Simulation summary

monoclinic C8H8N4O2S (Cc) / r2SCAN+rVV10 / cell volume per atom: 10.0 Å³ per atom [measured: volume = 11.03 Å³/atom (293 K, diffraction)]
tetragonal SrPdGe2Si (I4mm) / r2SCAN / cell volume per atom: 19.9 Å³ per atom
Bi(TeO3)F (Pca21) / r2SCAN / cell volume per atom: 15.2 Å³ per atom
CsCeTiS4 (P21/m) / r2SCAN+rVV10 / cell volume per atom: 29.1 Å³ per atom
FeGaCm3S7 (P63) / r2SCAN / cell volume per atom: 21.4 Å³ per atom
LaNbO4 (Cmc21) / r2SCAN / cell volume per atom: 13.7 Å³ per atom [measured: LaNbO4 (C2/c): volume = 13.95 Å³/atom (diffraction)]
orthorhombic Hf2Ni3P3 (Pnma) / r2SCAN / cell volume per atom: 13.6 Å³ per atom
tetragonal Sc4CS3 (I4/mmm) / r2SCAN / cell volume per atom: 16.6 Å³ per atom
rhombohedral Zr3Rh4Zn (R-3m) / r2SCAN / cell volume per atom: 16.7 Å³ per atom
SrScCmO4 (Cmc21) / r2SCAN / cell volume per atom: 14.4 Å³ per atom
monoclinic CaAg2PdF6 (C2/m) / r2SCAN / cell volume per atom: 14.6 Å³ per atom
monoclinic HoPaSe4 (C2/m) / r2SCAN+rVV10 / cell volume per atom: 29.8 Å³ per atom
monoclinic Ag2Ga3Al3 (C2/m) / r2SCAN / cell volume per atom: 17.4 Å³ per atom
Nb2N3 (Pnma) / r2SCAN / cell volume per atom: 10.0 Å³ per atom
rhombohedral FeIr2Pd (R-3m) / r2SCAN / cell volume per atom: 13.9 Å³ per atom
RuCuZnGa (Pmmm) / r2SCAN / cell volume per atom: 13.1 Å³ per atom
Ta5Ru6Cu (Immm) / r2SCAN / cell volume per atom: 15.2 Å³ per atom
CaWON2 (P1) / r2SCAN / cell volume per atom: 13.0 Å³ per atom
Zr5Zn (P4/mmm) / r2SCAN / cell volume per atom: 21.8 Å³ per atom
Tl2AgU2Se6 (C2/m) / r2SCAN+rVV10 / cell volume per atom: 30.1 Å³ per atom
TlBa3RhO6 (R-3c) / r2SCAN / cell volume per atom: 16.2 Å³ per atom
C8H24Cl2CuN4O8 (P-1) / r2SCAN+rVV10 / cell volume per atom: 8.4 Å³ per atom [measured: volume = 9.29 Å³/atom (297 K, diffraction)]
tetragonal CaY5 (P4/mmm) / r2SCAN / cell volume per atom: 35.0 Å³ per atom
triclinic TaSe4At (P-1) / r2SCAN+rVV10 / cell volume per atom: 28.7 Å³ per atom